Computed values

At the GFN1-xTB (tight binding) level, Ga4Al4N2As5P [Cm] shows a bulk elastic modulus of 64 GPa. According to PBE+D3, AlIn2P2As [No. 8] has a volume per atom of 25.0 A^3/atom. At the AM05 level, the neutral V_{Pb} defect in PbSi2C3 [No. 186] (36-atom supercell, referenced to the pure elements) (remark: doubtful: it includes the strain energy of another functional's geometry) shows an E_form of -1.00 eV. According to GGA-PBEsol, the neutral Se_{i} defect in stannite Cu2HgSnSe4 [No. 121] (32-atom supercell) has a maximum displacement of a host atom from its unrelaxed position of 1.359 Å. At the r2SCAN+D3(BJ) level, Si substituting for C in rock-salt HfC [Fm-3m] (1 in 27) shows a density of states within about 0.4 eV of the Fermi energy of 0.127 states/eV per atom. At the rev-vdW-DF2 level, the neutral Mo_{Se} defect (next to 3 Mo) in TiMoS3Se [No. 156] (36-atom supercell) shows a density of states within about 0.4 eV of the Fermi energy of 0.471 states/eV per atom. According to PBE+D3(BJ), a 2D sheet of HfSbCl [No. 156] (3-layer-thick film) has a cleavage energy of 0.43 J m⁻². According to DFT-LDA, a (100) thin film of titanium disilicide (thickness t ≈ 7 Å) has a density of states within about 0.2 eV of the Fermi energy of 0.649 states/eV per atom. According to PBE+D3, the (11-20) surface of Hg2AsI [R3m] (4.5 Å film) has an electron affinity of 3.36 eV. According to GGA-PBE, a (111) thin film of silver (approx. thickness 10 Å, Al instead of the outermost Ag) has a WF of 4.23 eV. At the GGA-PBEsol level, the Co_{Al} defect (site 1 of 2) in ScInAl2O6 [No. 146] (sublattice concentration 1/8) shows a unit-cell parameter a of 5.114 Å, a c-axis length of 13.19 Å, a ⟨d⟩ from the doped site to its 6 NNs of 1.929 Å and a per-atom volume change ΔV/V0 of -0.281 %. According to r2SCAN+SOC, the (10-10) surface of wurtzite InP [P63mc] (10.8 Å film) has an ionization energy of 5.36 eV. In the lab, InP (phase not stated) shows an ionisation energy of 5.69 eV (photothreshold). According to GGA-PBEsol, WSiC2 [No. 31] has a unit-cell parameter a of 3.082 Å, a length of lattice vector b of 6.630 Å, a c-axis length of 4.487 Å, a density of 8.547 g/cm^3, a ⟨dNN⟩ of 1.907 Å and a shortest interatomic distance of 1.874 Å. According to GGA-PBEsol, iron palladium [No. 194] has an elastic stiffness coefficient c12 of 158.3 GPa, an elastic stiffness coefficient c13 of 125.1 GPa, an elastic stiffness coefficient c33 of 347.9 GPa, an elastic stiffness coefficient c44 of 64.74 GPa, a maximum spin magnetic moment on a single atom of 2.857 μ_B and a Voigt-Reuss-Hill Poisson ratio ν_VRH of 0.335. Experiment gives FePd (CuAu type, P4/mmm) an ordered moment of 2.9 μB (for Fe, ordered state). According to r2SCAN+rVV10, a (100)-oriented ordered TiSi0.5Ge0.5 surface [No. 12] (8.7 Å thick film) has a WF of 3.80 eV. At the RPBE level, a (110)-oriented 3C-gallium phosphide surface (5.8 Å thick film) shows a theoretical minimum direct band gap of 1.010 eV. In experiments on bulk GaP (zincblende, F-43m), the smallest direct gap is 2.8 eV (0 K). At the r2SCAN meta-GGA level, a (100)-oriented LaRu2P2 surface [No. 139] (8.1 Å thick film) shows a density of states within about 0.2 eV of the Fermi energy of 0.610 states/eV per atom. At the GGA-PBE level, Ca3MgF8 [No. 71] shows a static k value of 6.8. At the GGA-PBEsol level, Cu2SeSO8 [Amm2] shows a volume per atom of 11.4 A^3/atom. At the r2SCAN meta-GGA level, WNbO4 [Cmmm] shows a density of states within about 0.2 eV of the Fermi energy of 0.478 states/eV per atom. According to MACE-MPA-0 (machine-learned potential), ramsdellite manganese dioxide (remark: not the ground state) has a volume per atom of 10.7 A^3/atom. In experiments on it, the volume is 9.85 Å³/atom (diffraction). At the r2SCAN meta-GGA level, the neutral Sb_{i} defect in SbPbBiO6 [No. 149] (27-atom supercell) (remark: doubtful) shows a net magnetic moment of the simulation cell (spin only) of 1.001 μ_B. According to GGA-PBE, the (0001) surface of rhombohedral Bi [R-3m] (7.8 Å film) has a WF of 4.15 eV. Experiment gives Bi (rhombohedral, R-3m) a work function of 4.4 eV (photoelectric). According to DFT-LDA, the neutral O_{i} defect in ordered WS1.5Se0.5 [No. 156] (24-atom supercell, referenced to the pure elements) (remark: doubtful: it includes the strain energy of another functional's geometry) has an E_form of -0.11 eV.